First-principles data

Calculations on galena (PbS) with GGA-PBE yield a B_0 of 52 GPa. In experiments on it, the bulk modulus is 52.9 GPa.
With GGA-PBE, we obtain for fcc Ni an average DOS within approximately ±0.2 eV of the Fermi level of 1.548 states/eV per atom, a mean Fermi speed of 3.026 10⁵ m/s, a degree of spin polarisation around E_F of -78.79 % and a largest on-site spin moment of 0.616 μB. In experiments on it, the ordered moment is 0.6 μB (for Ni, reduced to saturation at 0 K).